[GFN1-xTB (tight binding)] ordered Si₀.₅Ge₀.₅ in P6₃mc, No. 186 (remark: without LO-TO splitting): highest zone-center phonon = 333 cm⁻¹; vs experiment: Si0.5Ge0.5 (diamond-type random alloy, Fd-3m): highest zone-centre phonon 490 cm⁻¹ (film, 300 K, Raman scattering)
[WC] ZnBeTe₂ in P3m1, No. 156: electron effective mass = 0.35 electron masses
[HSE06] CsHHfF₆ in P1, No. 1: calculated smallest direct gap = 9.036 eV, shear modulus (Hill average) = 3.46 GPa, Young's modulus (Hill average) = 8.30 GPa, Poisson's ratio (Hill average) = 0.199, longitudinal speed of sound in a polycrystal = 1.546 km/s, transverse speed of sound in a polycrystal = 0.948 km/s
[MACE-MPA-0 (machine-learned potential)] HgMoO4 in C2/c, +2.4% biaxial strain in the (100) plane: energy relative to the unstrained cell = 3.157 meV/atom, mean in-plane stress, positive in tension = 1.328 GPa
[PBEsol] In₃Nb₅ in Cmmm, No. 65: lowest optical phonon at the zone centre (negative if imaginary) = 104.6 cm⁻¹
[PBEsol] Mg₃CdSTe₃ in R3m, No. 160: volume = 30.6 Å³ per atom
[PBEsol] LiCu3 in R-3m: calculated band gap = 0.00 eV
[mBEEF] Th3P4-type Zr₃N₄: volume = 11.1 Å³ per atom; vs experiment: volume 10.94 Å³/atom (diffraction)
[r2SCAN] Ba2CdO3 in Immm: electron effective mass = 0.38 electron masses
[PET-OMat-S (machine-learned potential)] Heusler SnCo₂Mn: lowest optical phonon at the zone centre (negative if imaginary) = 203.5 cm⁻¹
[PBEsol] LaMnFePb2 in I-4m2 (remark: not the ground state): lowest optical phonon at the zone centre (negative if imaginary) = -46.19 cm⁻¹
[PBEsol] CuAu-I-type PdMn, +2% uniaxial deformation along [001]: magnetic moment = 0.00 μB per atom
[rSCAN] Ga₂Al₃PBi₄ in R3m, No. 160: density of states within about 0.2 eV of the Fermi level = 0.037 states/eV per atom
[GAM] ScAsO4 in Pbcn: electron effective mass = 1.98 electron masses
[rSCAN] half-Heusler IrTiAs in F4̄3m, No. 216, external pressure of 2 GPa: calculated band gap = 1.16 eV
[rVV10] ordered SnS₁.₅Se₀.₅ in C2/m, No. 12: volume = 25.0 Å³ per atom
[HSE06] NbScO₄ in Cmc2₁, No. 36, +0.8% (001) biaxial strain: volume = 12.8 Å³ per atom
[MACE-MPA-0 (machine-learned potential)] Pd₃Sc₂Mg in P4/mmm, No. 123, external pressure of 10 GPa: lowest optical phonon at the zone centre (negative if imaginary) = 91.39 cm⁻¹
[WC] Zn₃Au₂Y in P6/mmm, No. 191, lattice fixed to that of YNi₂Zn₃: density of states within about 0.2 eV of the Fermi level = 0.423 states/eV per atom
[r2SCAN+rVV10] CdCu₂SiSSe₃ in Cm, No. 8, -0.8% uniaxial deformation along [100]: energy relative to the unstrained cell = 0.316 meV/atom, uniaxial stress, positive in tension = -0.594 GPa
[optB86b-vdW] Pb₆STe₅ in P3̄m1, No. 164 (remark: doubtful): electron effective mass = 0.14 electron masses
[r2SCAN] WAu5 in Cmmm: density = 18.79 g/cm³, mean distance to the nearest neighbour = 2.782 Å, lattice constant a = 4.340 Å, lattice constant b = 11.94 Å, lattice constant c = 3.988 Å, mean distance from the Au site to its 12 nearest neighbours = 2.907 Å
[r2SCAN+D3(BJ)] SnHf₂S₃Se₃ in P3m1, No. 156, -1.5% (0001) biaxial strain: volume = 23.4 Å³ per atom
[optB88-vdW] cubic GaN: volume = 11.7 Å³ per atom; vs experiment: GaN (P63mc): volume 11.52 Å³/atom (diffraction)